First-principles data

Within DSH, fergusonite LaNbO4 (+2.25% shear, axes [100] and [010]) is found to have a calculated lowest direct band-gap energy E_dir of 6.775 eV. When unstrained LaNbO4 (monoclinic fergusonite, C2/c) is measured, the band gap is 4.35 eV (powder, UV-vis diffuse reflectance).
Within EAM (force field), WNi7 in P-6m2, #187 (+3% [1-100] uniaxial strain) is found to have an atomic volume of 12 Å³ per atom.
Ti3CrCN in Amm2, #38 was studied in r2SCAN, where its near-Fermi-level density of states (DOS, window half-width ≈ 0.2 eV) equals 0.404 states/eV per atom, its spin polarization near the Fermi level equals -11.17 % and its largest local spin magnetic moment μ_spin equals 1.395 μB.
Within optPBE-vdW, MgNi2O3 in C2/c, #15 (remark: not the ground state; doubtful: it includes the strain energy of another functional's geometry) is found to have a formation energy per atom of -1.5 eV/atom.
C4H12Cl2CoN20 in P4nc, #104 (at 16 GPa) was studied in vdW-DF, where its magnetization M equals 0.0 μB/atom.
TiWIr6 in P-6m2, #187 was studied in PBEsol, where its frequency of the lowest Γ-point optical mode (negative values denote imaginary frequencies) equals 104.8 1/cm.
Y2ScZn6Al6 in Fmmm, #69 (-2.4% [001] uniaxial strain) was studied in HISS, where its atomic volume equals 18 Å³ per atom.
Sc2IrCoGa4 in Amm2 (+2% biaxial strain in the (001) plane) was studied in SevenNet-0 (machine-learned potential), where its E_strain equals 6.428 meV atom⁻¹ and its ⟨σ∥⟩ (tension positive) equals 3.075 GPa.
Within SevenNet-l3i5+D3(BJ) (machine-learned potential), C20H10Cl8O4 in P-1, #2 is found to have a modulus of rigidity (Hill average) of 4.12 GPa, a VRH Young's modulus of 10.81 GPa and a VRH Poisson's ratio of 0.311.
C18H10Cl2O2S2 in P-1 (at 0.5 GPa) was studied in rVV10, where its calculated bandgap equals 1.2 eV. When C18H10Cl2O2S2 (P-1) at ambient pressure is measured, the optical gap is 2.08 eV (295 K, optical spectroscopy).
Within HSE06, CsHg2GaTe4 in I222, #23 is found to have an atomic volume of 41 Å³ per atom.
Within PET-OMat-S (machine-learned potential), scheelite-type KTcO4 in I4_1/a, #88 (-1.6% biaxial strain parallel to (001)) is found to have an E_strain of 0.955 meV atom⁻¹ and a ⟨σ∥⟩ (tension positive) of -0.559 GPa.